Simulation summary

We ran HSE on layered LiCoO2 (space group R-3m) (+3% biaxial strain in the (0001) plane) and found that its calculated minimum direct band gap is 4.201 eV.
When orthorhombic Ba2CoSe2O6Cl2 (space group Pnnm) (-0.5% strain applied along the [010] axis) is calculated with GGA-PBEsol (remark: doubtful), the hole effective mass (harmonic mean over directions) is 6.569 m_e.
We ran GGA-PBEsol on rock-salt ScN (space group Fm-3m) (+4.5% biaxial strain in the (001) plane) and found that its crystallographic density Dx is 4.092 g cm⁻³, its mean NN distance is 2.191 Å, its shortest N–neighbor distance in the first coordination shell is 2.191 Å, its d_max from N to its first coordination shell is 2.337 Å and its out-of-plane strain normal to (001) is -2.030 %. Experiment gives unstrained ScN (B1, Fm-3m) a density of 4.21 g/cm³.
We ran PBE0@PBE on orthorhombic Ge2SSe (space group Pmn21) (under 1.5 GPa) and found that its calculated band gap Eg is 2.09 eV. As measured, Ge2SSe (alloy, Pnma) at ambient pressure has a band gap of 1.28 eV (optical absorption).
We ran PET-OMAD-S (machine-learned potential) on CdHgSeTe (space group P3m1) and found that its polycrystalline shear modulus in the Voigt-Reuss-Hill approximation is 12.58 GPa, its aggregate Young's modulus Y (VRH) is 34.54 GPa, its C11 is 63.47 GPa, its C12 is 40.67 GPa, its C13 is 31.11 GPa and its C33 is 74.32 GPa.
We ran r²SCAN on MoAl2 (space group I4/mmm) and found that its D(E) averaged from about 0.2 eV below to about 0.2 eV above EF is 0.853 states/eV per atom and its average band velocity magnitude at EF is 3.258 10⁵ m/s.
When rhombohedral ZrSi3O8 (space group R3m) (at the lattice parameters of GeSi3O8) is calculated with GGA-PBE, the average electron effective mass is 0.68 m_e.
When orthorhombic Ba3Al2Si2 (space group Immm) ((100) in-plane biaxial strain of +1.5%) is calculated with r²SCAN, the d_max from Ba to its first coordination shell is 3.744 Å and the out-of-plane strain normal to (100) is -0.478 %.
When orthorhombic FeCoB2 (space group Pmc21) (+1.6% strain applied along the [001] axis) is calculated with MACE-MPA-0 (machine-learned potential), the E_strain is 1.595 meV per atom and the tension-positive uniaxial stress is 4.073 GPa.
We ran SevenNet-0 (machine-learned potential) on hexagonal In2AlGaSe6 (space group P-6m2) and found that its bulk elastic modulus is 54 GPa.
We ran MACE-MPA-0 (machine-learned potential) on orthorhombic Fe3Co2Ni7 (space group Pmmm) ((001)-plane biaxial strain: -3%, cell clamped out of plane) and found that its E_strain is 31.02 meV per atom and its ⟨σ∥⟩ (tension positive) is -16.32 GPa.
We ran HSE06@PBE on MgZnSi2N4 (space group P21) (-3% uniaxial strain along [001]) and found that its calculated minimum direct band gap is 5.290 eV.